Computed values

| formula | symmetry | case | functional | remark | result | expt. |
|---|---|---|---|---|---|---|
| SnVSe4 | P2/m, no. 10 | - | rVV10 | - | a-axis length 5.870 Å; cell length b 3.622 Å; cell parameter along the c axis 6.828 Å; mass per unit volume 5.560 g/cm³; average nearest-neighbor distance 2.582 Å; lattice angle β of the conventional cell 92.59 degrees | - |
| beta-HgS | F-43m | - | r2SCAN | - | VRH shear modulus G 14.54 GPa; Hill Young's modulus EH 40.31 GPa; second-order elastic constant C11 69.13 GPa; second-order elastic constant C12 54.25 GPa; second-order elastic constant C44 22.71 GPa; Poisson's ratio νH in the Hill approximation 0.387 | C11 = 81.3 GPa (β, 300 K), C12 = 62.2 GPa (β, 300 K), C44 = 26.4 GPa (β, 300 K) |
| K2S3 | Pnma, no. 62 | - | PET-OMAD-S (machine-learned potential) | - | enthalpy of formation -0.83 eV per atom | K2S3 (Cmc21): formation enthalpy = -467.3 kJ/mol, or -0.9687 eV/atom (powder, 298.15 K, National Bureau of Standards selected value from evaluated thermochemical measurements) |
| W2MoO9 | Cmmm | +2.25% biaxial strain in the (001) plane | PBE | - | average volume per atom 16.0 Å3/atom | - |
| TiS2 | P-3m1, no. 164 | biaxially strained by +1.5% in the (0001) plane | PBE+D3(BJ) | doubtful | N(E) within ~0.2 eV of EF 0.156 states/eV per atom | - |
| AlIn7N6Sb2 | Pm, no. 6 | - | r2SCAN | - | enthalpy of formation -0.04 eV per atom | - |
| ZnCoSiO4 | Imma, no. 74 | biaxially strained by +2% in the (100) plane | rigid-ion Morse (force field) | - | E(ε) − E(0) 8.376 meV per atom; ⟨σ∥⟩ (tension positive) 6.562 GPa | - |
| ordered GaP0.2As0.8 | R3m, no. 160 | biaxially strained by -1% in the (0001) plane | PBE | - | strain component in the direction normal to (0001) 0.425 % | - |
| Mn2OSe | P-4m2, no. 115 | - | PBEsol | - | magnetization M 0.00 μB per atom | - |
| ZrBaGe2 | Pmn2_1, no. 31 | under uniaxial strain of -2% in the [010] direction | PBEsol | - | average volume per atom 24.0 Å3/atom | - |
| Zn2As2O7 | C2/m, no. 12 | - | CHGNet 0.3.0 (machine-learned potential) | - | average volume per atom 12.4 Å3/atom | Zn2As2O7 (C2/c): volume = 12.13 Å³/atom (240 K, diffraction) |
| InAl3O6 | Cm | +1.6% biaxial strain in the (001) plane | PBEsol | - | a-axis length 11.22 Å; cell length b 3.018 Å; cell parameter along the c axis 6.257 Å; mass per unit volume 4.754 g/cm³; average nearest-neighbor distance 1.864 Å; shortest In–X distance (X in the first shell) 2.020 Å | - |